Q: What does DFT-HSE06 give for Ce1 Cl6 K2 Rb1 (space group P21/c, #14)?
A: The calculated smallest direct band-gap energy E_g,dir is 4.87 eV.

Task: estimate the DFT-HSE06 result for Cl6 Cs3 In1 K2 (space group C2/m, #12).
Answer: calculated smallest direct band-gap energy E_g,dir 4.29 eV and calculated E_gap with SO coupling 4.08 eV

Task: estimate the DFT-HSE06 result for Cu2 Se5 Sr2 Th1 (space group C2/m, #12).
Answer: calculated smallest direct band-gap energy E_g,dir 1.48 eV, calculated E_gap with SO coupling 1.28 eV and calculated minimum direct band gap with spin-orbit coupling 1.47 eV

Task: estimate the r2SCAN+rVV10 result for Rb2Zn2Se2S (space group C2/m).
Answer: calculated smallest direct band-gap energy E_g,dir 2.19 eV

Task: estimate the DFT-HSE06 result for Sr2Cu2ZnO2S2 (space group I4/mmm).
Answer: calculated smallest direct band-gap energy E_g,dir 2.42 eV and calculated E_gap with SO coupling 2.28 eV
Measurements on Sr2Cu2ZnO2S2 (I4/mmm) find a band gap of 2.7 eV.

Task: estimate the DFT-HSE06 result for HgC4N2H4Cl2 (space group Imma, #74).
Answer: calculated smallest direct band-gap energy E_g,dir 3.57 eV, calculated E_gap with SO coupling 3.39 eV and calculated minimum direct band gap with spin-orbit coupling 3.54 eV

Q: What does r2SCAN+U+rVV10 give for TlYVCl6 (space group P-31c)?
A: The calculated smallest direct band-gap energy E_g,dir is 3.15 eV and the calculated E_gap with SO coupling is 2.87 eV.

Q: What does DFT-HSE06 give for Ba3 Fe2 O9 W1 (space group P63mc, #186)?
A: The calculated smallest direct band-gap energy E_g,dir is 3.58 eV and the calculated E_gap with SO coupling is 3.55 eV.